Computed values

Crystal; Symmetry; Case; Theory; Remark; Result; experiment
SrTiO3; P2_1/m; (010) surface plane, 7.7 Å film; HSE06; -; ionization energy 6.24 eV; SrTiO3 (cubic perovskite, Pm-3m): ionisation energy 7.5 eV ((001) face, photoelectron spectroscopy)
Zr2PdAl3; P63/mmc; Au substituting for Pd, 1 in 6; HSE06; -; density of states within about 0.4 eV of the Fermi level 0.652 states/eV per atom; -
Y2BiTe; R-3m; (11-20) surface, 10.9 Å film; HSE06; doubtful: it includes the strain energy of another functional's geometry; surface energy 0.84 J/m2; -
BaSnO3; R-3; neutral vacancy on the barium sublattice, 40-atom cell, from the pure elements; OFR2; doubtful: it includes the strain energy of another functional's geometry; formation energy 7.92 eV; -
AlB2-type ScB2; P6/mmm; (10-11) surface, 12.8 Å film; vdW-DF3-opt2; -; calculated band gap 0.00 eV; bulk ScB2 (P6/mmm): band gap 0 eV (a metal, no gap)
CuH6N2Br; C2/c; substitutional lead on the copper site, 1 in 4; LDA; doubtful: it includes the strain energy of another functional's geometry; substitution energy 1.10 eV; -
Ge2Te3; R-3m; (11-20) surface, 6.1 Å film; PBEsol; -; density of states within about 0.2 eV of the Fermi level 0.421 states/eV per atom; -
VSe2; -; sheet; EV93; -; ionization energy 5.07 eV; -
LiNbO3-type MgTiO3; R3c; -; r²SCAN-L; -; "calculated widest gap near the Fermi level 3.608 eV; calculated gap between filled and empty levels 3.608 eV"; MgTiO3 (R-3): band gap 3.7 eV (298 K)
Fe6ZrGe4; R-3m; (0001) surface plane, 6.6 Å film; SOGGA; not the ground state; work function 5.03 eV; -
Nb9Te17Se; Cm; -; r²SCAN; -; density of states within about 0.4 eV of the Fermi level 0.434 states/eV per atom; -
FeCo3Ni3; P6_3/m; neutral vacancy on the cobalt sublattice, 28-atom cell; HSE06; doubtful: the cells may be in different spin or electronic states, so their differences needn't come from the stated change; "density of states within about 0.4 eV of the Fermi level 0.300 states/eV per atom; spin polarisation near the Fermi level -28.48 %; net spin moment of the cell 41.75 μB; largest spin moment on one atom 3.374 μB"; -
Y2PdAg; P4/mmm; (110) surface, 9.9 Å film; r²SCAN+rVV10; -; work function 3.27 eV; -
CaCo6Sb4; P-6m2; -; SCAN+rVV10; -; "density of states within about 0.4 eV of the Fermi level 0.557 states/eV per atom; spin polarisation near the Fermi level -27.75 %; largest spin moment on one atom 1.260 μB"; -
Co4NiAg3; Cmmm; -; PBEsol; -; "density of states within about 0.4 eV of the Fermi level 1.277 states/eV per atom; spin polarisation near the Fermi level -75.01 %; largest spin moment on one atom 1.713 μB; magnetocrystalline anisotropy (positive for an easy axis) -0.056 meV/atom; magnetocrystalline anisotropy per volume (positive for an easy axis) -0.697 MJ/m³; orbital moment of the most magnetic element 0.110 μB"; -
InGaTe2; -; neutral In-on-Ga antisite in a sheet, 36-atom cell; r²SCAN+D3(BJ); -; "calculated widest gap near the Fermi level 1.765 eV; calculated gap between filled and empty levels 1.765 eV"; -
InGa2P2Sb; Imm2; (010) surface, 4.1 Å film; HSE06; -; ionization energy 4.60 eV; -
NbTi2Se6; C2/m; -; HSE06; -; calculated band gap 0.00 eV; -
Zr3Ta2Ge3; P6_3/mcm; neutral vacancy on the tantalum sublattice, 32-atom cell, from the pure elements; MS-B86bl; doubtful: it includes the strain energy of another functional's geometry; formation energy 1.99 eV; -
Ga5P3As2; Imm2; (100) surface, 3.9 Å film; PBEsol; -; ionization energy 5.43 eV; -
SnSSe; P6_3mc; -; rVV10; -; "calculated widest gap near the Fermi level 0.361 eV; calculated gap between filled and empty levels 0.361 eV"; SnSSe (alloy, P-3m1): band gap 1.59 eV (nanostructure, diffuse reflectance)
CaYAsS; R3m; -; PBEsol; -; volume 23.4 Å³/atom; -
PdCu2Se4; Imma; -; rev-vdW-DF2; -; density of states within about 0.4 eV of the Fermi level 0.631 states/eV per atom; -
AgCrO3F; C2/m; -; SCAN+rVV10; -; "calculated widest gap near the Fermi level 1.339 eV; calculated gap between filled and empty levels 1.339 eV"; -
MgZn2CoF8; P-1; -; PBEsol; -; volume 11.4 Å³/atom; -
Fe2AlGe; Pm-3m; neutral Al-on-Fe antisite, 32-atom cell; r²SCAN; -; density of states within about 0.4 eV of the Fermi level 0.630 states/eV per atom; -
cryolite (Na3AlF6); -; neutral vacancy on the fluorine sublattice (site 3 of 3), 40-atom cell, from the pure elements; PBEsol; -; formation energy 6.62 eV; -
Ni7Al3; C2/m; (010) surface, 5.4 Å film; optPBE-vdW; -; density of states within about 0.2 eV of the Fermi level 0.906 states/eV per atom; -
AlAs; -; (110) surface plane, 4.0 Å film; TPSS; -; ionization energy 5.72 eV; AlAs (F-43m): ionisation energy 6 eV
Nb3CN2; Cmc21; neutral N-on-C antisite, 24-atom cell, from the pure elements; PBEsol; -; formation energy -1.50 eV; -
Mo2Cr3Fe; R-3m; neutral chromium antisite on the iron site, 24-atom cell, from the pure elements; SevenNet-0 (machine-learned potential); -; formation energy 0.24 eV; -
Ru3CoNi2Al6; Amm2; substitutional palladium on the ruthenium site (next to 8 Al, 2 Co, 1 Ni and 3 Ru), 1 in 6; r²SCAN; -; density of states within about 0.4 eV of the Fermi level 0.346 states/eV per atom; -